| formula | space group | case | theory | result | experimental value |
|---|---|---|---|---|---|
| K₂Li₃GaO₄ | P2₁/c, monoclinic | biaxial ε_∥ = -0.8%, (001) plane | GGA-PBE | lattice parameter a 5.548 angstrom; b lattice parameter 8.837 angstrom; lattice parameter c 11.08 angstrom; ρ 3.049 g/cm³; mean NN distance 2.075 angstrom; minimum first-shell coordination distance d_min of K 2.733 angstrom | - |
| TiSiC₂ | P6₃mc, hexagonal | - | GGA-PBEsol | lattice parameter a 3.170 angstrom; lattice parameter c 10.65 angstrom; ρ 3.583 g/cm³; mean NN distance 1.929 angstrom | - |
| Cr₄Bi₂O₉F₂ | C2/m, monoclinic | - | PBE+U | lattice parameter a 14.63 angstrom; b lattice parameter 3.798 angstrom; lattice parameter c 10.41 angstrom; β (conventional cell) 134.2 ° | - |
| L21 YbAu₂In | - | biaxial ε_∥ = -0.75%, (111) plane | GGA-PBEsol | lattice parameter a 6.809 angstrom; ρ 14.35 g/cm³; mean NN distance 2.937 angstrom; minimum first-shell coordination distance d_min of Au 2.935 angstrom; longest Au–X distance (X = first-shell neighbor) 2.988 angstrom; perpendicular strain ε_⊥ along the (111) normal 0.676 % | unstrained YbAu2In (Fm-3m): a = 6.86 Å |
| CrVSe4 | Imma | at 2 GPa | GGA-PBE | lattice parameter a 6.753 angstrom; b lattice parameter 7.240 angstrom; lattice parameter c 9.712 angstrom; ρ 5.859 g/cm³; mean NN distance 2.484 angstrom | - |
| TiCoNiSi₃ | R3m, rhombohedral | biaxial ε_∥ = -2%, (0001) plane | GGA-PBE | lattice parameter a 3.764 angstrom; lattice parameter c 19.88 angstrom; ρ 5.100 g/cm³; mean NN distance 2.324 angstrom; minimum first-shell coordination distance d_min of Ni 2.356 angstrom; longest Ni–X distance (X = first-shell neighbor) 2.567 angstrom | - |
| NaSr₂SiI | P4mm, tetragonal | uniaxially strained by +1% along [001] | GGA-PBEsol | lattice parameter a 6.075 angstrom; lattice parameter c 5.745 angstrom; ρ 2.766 g/cm³; mean NN distance 3.027 angstrom; minimum first-shell coordination distance d_min of Sr 3.060 angstrom; longest Sr–X distance (X = first-shell neighbor) 3.413 angstrom | - |
| Hf₃VS₈ | P2/m, monoclinic | uniaxially strained by -1% along [010] | PBE+D3(BJ) | lattice parameter a 6.120 angstrom; b lattice parameter 3.485 angstrom; lattice parameter c 11.39 angstrom; ρ 5.762 g/cm³; mean NN distance 2.477 angstrom; minimum first-shell coordination distance d_min of V 2.411 angstrom | - |
| 1T-hafnium diselenide | - | - | PBE+D3(BJ) | lattice parameter a 3.714 angstrom; lattice parameter c 6.080 angstrom; ρ 7.692 g/cm³; mean NN distance 2.666 angstrom | a = 3.745, c = 6.16 Å (hexagonal), density = 7.46 g/cm³ |
| Ti2Fe12P7 | P-6 | - | GGA-PBE | lattice parameter a 8.786 angstrom; lattice parameter c 3.542 angstrom | - |
| Ag₉InSn₂ | P-6m2, hexagonal | biaxial ε_∥ = -1.2%, (11-20) plane | GGA-PBE | lattice parameter a 3.086 angstrom; lattice parameter c 28.47 angstrom; ρ 9.206 g/cm³; mean NN distance 2.932 angstrom; minimum first-shell coordination distance d_min of Ag 2.889 angstrom; longest Ag–X distance (X = first-shell neighbor) 3.164 angstrom | - |
| CuSn₃O₄ | P4mm, tetragonal | pressure: 1 GPa | rev-vdW-DF2 | lattice parameter a 3.835 angstrom; lattice parameter c 8.822 angstrom; ρ 6.188 g/cm³; mean NN distance 2.131 angstrom; average Cu-site bond length (4 nearest neighbors) 1.951 angstrom | - |
| CdHgZnS₃ | P3m1, trigonal | - | GGA-PBEsol | lattice parameter a 4.016 angstrom; lattice parameter c 9.925 angstrom; ρ 5.686 g/cm³; mean NN distance 2.425 angstrom; minimum first-shell coordination distance d_min of Cd 2.502 angstrom; longest Cd–X distance (X = first-shell neighbor) 2.522 angstrom | - |
| tetragonal BaTiO3 | P4mm | - | GGA-PBEsol | lattice parameter a 3.968 angstrom; lattice parameter c 4.070 angstrom; ρ 6.045 g/cm³; mean NN distance 2.089 angstrom; minimum first-shell coordination distance d_min of Ti 1.840 angstrom; longest Ti–X distance (X = first-shell neighbor) 2.229 angstrom | a = 3.98, c = 4.03 Å (tetragonal), density = 6 g/cm³ (perovskite, approximate) |
| Te₅Se₇ | P1, triclinic | - | GGA-PBEsol | lattice parameter a 5.507 angstrom; b lattice parameter 8.204 angstrom; lattice parameter c 8.287 angstrom; ρ 6.075 g/cm³; mean NN distance 2.562 angstrom; minimum first-shell coordination distance d_min of Se 2.467 angstrom | - |
| LaFeTe3 | Pm-3m | - | GGA-PBE | lattice parameter a 5.210 angstrom; ρ 6.780 g/cm³; mean NN distance 2.821 angstrom | - |
| ordered Mg₀.₇₅Zn₀.₂₅Te | Cmmm, orthorhombic | uniaxially strained by +1.5% along [001] | r2SCAN meta-GGA | lattice parameter a 8.447 angstrom; b lattice parameter 11.62 angstrom; lattice parameter c 4.272 angstrom; ρ 5.137 g/cm³; mean NN distance 2.820 angstrom; minimum first-shell coordination distance d_min of Te 2.669 angstrom | - |
| fluorite cadmium fluoride | Fm-3m, cubic | biaxial ε_∥ = -2%, (111) plane | GGA-PBE | lattice parameter a 5.476 angstrom; ρ 6.093 g/cm³; mean NN distance 2.348 angstrom; minimum first-shell coordination distance d_min of Cd 2.348 angstrom; longest Cd–X distance (X = first-shell neighbor) 2.439 angstrom; perpendicular strain ε_⊥ along the (111) normal 3.095 % | unstrained CdF2 (fluorite, Fm-3m): a = 5.4 Å (298 K), density = 6.386 g/cm³ (295 K, X-ray) |
| CdCl2-type nickel chloride | R-3m, rhombohedral | biaxial ε_∥ = +2%, (0001) plane | rev-vdW-DF2 | lattice parameter a 3.518 angstrom; lattice parameter c 16.74 angstrom; ρ 3.599 g/cm³; mean NN distance 2.402 angstrom; minimum first-shell coordination distance d_min of Ni 2.402 angstrom; longest Ni–X distance (X = first-shell neighbor) 2.402 angstrom | unstrained NiCl2 (R-3m): a = 3.47 Å, density = 3.55 g/cm³ |
| Te₃SeO₁₂ | P4/m, tetragonal | pressure: 10 GPa | GGA-PBEsol | lattice parameter a 5.038 angstrom; lattice parameter c 7.372 angstrom; ρ 5.803 g/cm³; mean NN distance 1.829 angstrom; minimum first-shell coordination distance d_min of Te 1.842 angstrom; longest Te–X distance (X = first-shell neighbor) 1.928 angstrom | - |
| K4Ag2AsBi | Amm2 | - | GGA-PBEsol | lattice parameter a 6.137 angstrom; b lattice parameter 10.29 angstrom; lattice parameter c 8.087 angstrom; ρ 4.267 g/cm³; mean NN distance 3.013 angstrom; minimum first-shell coordination distance d_min of Ag 2.524 angstrom | - |
| ZrNb₅ | P2/m, monoclinic | uniaxially strained by -0.75% along [010] | GGA-PBE | lattice parameter a 2.943 angstrom; b lattice parameter 4.633 angstrom; lattice parameter c 8.262 angstrom; ρ 8.193 g/cm³; mean NN distance 2.839 angstrom; minimum first-shell coordination distance d_min of Zr 2.943 angstrom | - |
| ScGaZnO4 | R3m | -1.5% uniaxial strain along [11-20] | GGA-PBE | lattice parameter a 3.314 angstrom; lattice parameter c 25.98 angstrom; ρ 4.972 g/cm³; mean NN distance 1.987 angstrom; minimum first-shell coordination distance d_min of Zn 1.981 angstrom; longest Zn–X distance (X = first-shell neighbor) 2.012 angstrom | - |
| W₄PI | P4mm, tetragonal | - | rev-vdW-DF2 | lattice parameter a 3.217 angstrom; lattice parameter c 10.55 angstrom; ρ 13.58 g/cm³; mean NN distance 2.709 angstrom | - |